- hafnium iron germanide HfFe6Ge6 (P6/mmm): DFT-PBEsol magnetic moment 0.60 μB/atom
- vanadium cobalt silicide VCoSi (P-62m): DFT-PBEsol magnetic moment 0.00 μB/atom
- silver manganese tin sulfide Ag2MnSnS4 (I-4): mBEEF magnetic moment 0.00 μB/atom
- chromium silver selenide Cr3AgSe8 (C2/m), moments aligned ferromagnetically: HSEsol magnetic moment 0.30 μB/atom
- barium chromium sulfide BaCrS2 (P4/nmm), ++−− spin pattern: AM05 magnetic moment 0.00 μB/atom
- cubic perovskite strontium ferrate(IV), ++− spin pattern: DFT-PBEsol magnetic moment 0.24 μB/atom; vs expt.: SrFeO3 (Pm-3m): saturation moment per atom 0.7 μB (in a saturating field, 4 K, pulsed-field magnetization along [111])
- Mn2NiGa3 intermetallic (P4/mmm): BLYP magnetic moment 0.75 μB/atom
- LaNiO6Br (P312), parallel spins: DFT-r2SCAN magnetic moment 0.22 μB/atom
- iron cobalt silicide Fe6CoSi7 (P4/mmm): MS-PBEl magnetic moment 0.07 μB/atom
- W2CrMn3 (R-3m): DFT-PBEsol magnetic moment 0.08 μB/atom
- Ag2MnSiS4 (I-42m), parallel spins: DFT-r2SCAN magnetic moment 0.62 μB/atom
- L12 NiPt3: DFT-PBEsol (remark: doubtful) magnetic moment 0.31 μB/atom
- Gd2O3 (P63/mmc): BEEF-vdW magnetic moment 2.80 μB/atom
- MgScTi4Co6 (I4/mmm), at 10 GPa: DFT-PBEsol magnetic moment 0.00 μB/atom
- VMnCoPt (Pmmm): BLYP (remark: doubtful) magnetic moment 0.65 μB/atom
- Fe6PtPdNi2 intermetallic (P4mm), -1.5% (001) biaxial strain: HISS magnetic moment 2.06 μB/atom
- YCrFeCoC (Pmmm), -1.5% (001) biaxial strain: DFT (LDA) magnetic moment 0.26 μB/atom
- barium nickel indium oxide BaNi4InO7 (F-43m), parallel spins: DFT-r2SCAN magnetic moment 0.69 μB/atom
- MnPt4CoNi3 intermetallic (Imm2), +3% (001) biaxial strain: DFT-PBEsol magnetic moment 0.90 μB/atom
- thallium lithium manganese hydride Tl2LiMnH6 (P-3m1), pressure: 2 GPa: r2SCAN+SOC magnetic moment 0.20 μB/atom
- CeBiTe (P4/nmm), on the lattice of LaBiTe: PBEsol+U+SOC magnetic moment 0.24 μB/atom
- V2Mn4GeSi (I4mm): DFT-PBEsol magnetic moment 0.20 μB/atom
- magnesium scandium molybdenum oxide Mg2ScMoO6 (C2/m): DFT-PBEsol (remark: doubtful) magnetic moment 0.10 μB/atom
- lithium cobalt fluoride LiCoF4 (Cmmm): MGGAC (remark: not the ground state) magnetic moment 0.00 μB/atom